Formula & Space group & System & Method & Remark & Result & expt. \\
\hline
ZrO2 & P42/nmc & - & DFT (LDA) & doubtful & static dielectric constant 39.2 & static permittivity = 26 (tetragonal, ceramic, 298 K, at 100 kHz) \\
ZnSiN$_{2}$ (zinc silicon nitride) & R3m & - & GW (G₀W₀@PBE) & - & calculated band gap 1.99 eV & - \\
MgZnAl$_{4}$O$_{8}$ (magnesium zinc aluminum oxide) & Cm & - & DFT (r2SCAN) & - & shortest distance from Al to its first shell of neighbours 1.763 Å; longest distance from Al to its first shell of neighbours 2.007 Å & - \\
CaV$_{4}$O$_{8}$ (calcium vanadium oxide) & R$\bar{3}$m & - & SevenNet-0 (machine-learned potential) & - & volume 13.2 Å³ per atom & - \\
Ti4CN3 & R-3m & -1.5% biaxial strain in the (0001) plane & DFT (PBEsol) & - & volume 9.3 Å³ per atom & - \\
Janus SnSSe & P3m1 & - & PBE+D3(BJ) & - & elastic constant C33 31.55 GPa; elastic constant C44 10.89 GPa & - \\
HfZr$_{2}$TiO$_{8}$ (hafnium zirconium titanium oxide) & I$\bar{4}$2m & - & DFT (r2SCAN) & - & lattice constant a 5.031 Å; lattice constant c 10.40 Å; density 6.769 g/cm³; mean distance to the nearest neighbour 1.983 Å; shortest distance from Zr to its first shell of neighbours 2.055 Å; longest distance from Zr to its first shell of neighbours 2.055 Å & - \\
gamma′-Ni3Al & Pm-3m & at 12 GPa & DFT (PBEsol) & - & volume 10.3 Å³ per atom & - \\
cubic SrHfO3 & Pm-3m & - & vdW-DF-cx & - & volume 13.9 Å³ per atom & - \\
ZrSe3 & P21/m & +1.5% uniaxial strain along [100], other dimensions held & GFN1-xTB (tight binding) & - & calculated band gap 0.18 eV & ZrSe3 (P21/m): optical gap = 1.1 eV (for indirect transitions, at room temperature, from a Tauc plot of absorption, on a single crystal) \\
MgZn$_{3}$O$_{4}$ (magnesium zinc oxide) & Pmm2 & under biaxial strain of -1% in the (001) plane & DFT (PBEsol) & doubtful & static dielectric constant 8.7 & - \\
InGaSe$_{2}$ (indium gallium selenide) & P6$_{3}$mc & - & HSE06@PBE & - & calculated smallest direct gap 1.086 eV & - \\